First-principles data

## tetragonal ordered Mg0.2Zn0.8O [No. 119]
SevenNet-0 (machine-learned potential) results
volume: 12.4 Å³ per atom

## IrCoNi2Si4 [Pm], -3% biaxial strain in the (001) plane
GFN1-xTB (tight binding) results
remark: doubtful: it relaxed to a cell whose proportions differ from the given one's by over 8%
volume: 13.5 Å³ per atom

## orthorhombic ordered Ta0.5Nb0.5P [No. 44], under uniaxial strain of +3% in the [010] direction
DFT (PBEsol) results
volume: 15.7 Å³ per atom

## rhombohedral NiZnNI [No. 160]
DFT (PBE) results
volume: 17.8 Å³ per atom

## triclinic ordered Sn0.25Si0.5Ge0.25O2 [No. 1]
AM05 results
volume: 16.4 Å³ per atom

## tetragonal Mo2Si [No. 140]
PET-OMat-S (machine-learned potential) results
volume: 14.6 Å³ per atom

## orthorhombic Ca2Si [Pnma], -3% uniaxial strain along [010]
SevenNet-0+D3(BJ) (machine-learned potential) results
volume: 26.2 Å³ per atom

## hexagonal V3Ga [No. 194]
SevenNet-0 (machine-learned potential) results
volume: 14.2 Å³ per atom

## cubic Ge3N4 [No. 220]
DFT (PBE) results
volume: 11.6 Å³ per atom

## cubic ScP [No. 216]
DFT-LDA results
volume: 24.6 Å³ per atom
expt.: ScP (Fm-3m): volume 18.74 Å³/atom (diffraction)

## orthorhombic CuNi3Ag2Sn2 [No. 25]
DFT (PBEsol) results
remark: doubtful: it relaxed to a cell whose proportions differ from the given one's by over 8%
volume: 14.5 Å³ per atom

## tetragonal ordered Zr0.2Ti0.8N [No. 87], under uniaxial strain of -1.5% in the [100] direction
DFT (PBEsol) results
volume: 9.8 Å³ per atom

## hexagonal Ba2H3NSe6 [No. 189]
MACE-MPA-0 (machine-learned potential) results
volume: 25.2 Å³ per atom

## zinc blende AlP, under biaxial strain of -2% in the (110) plane
DFT (PBEsol) results
volume: 20.0 Å³ per atom

## monoclinic Ge2SiN4 [No. 6], under uniaxial strain of +2% in the [010] direction
DFT-LDA results
volume: 11.6 Å³ per atom

## monoclinic ordered In0.75Ga0.25P0.5As0.5 [No. 8], under biaxial strain of +4.5% in the (001) plane
PET-OMAD-S (machine-learned potential) results
volume: 26.6 Å³ per atom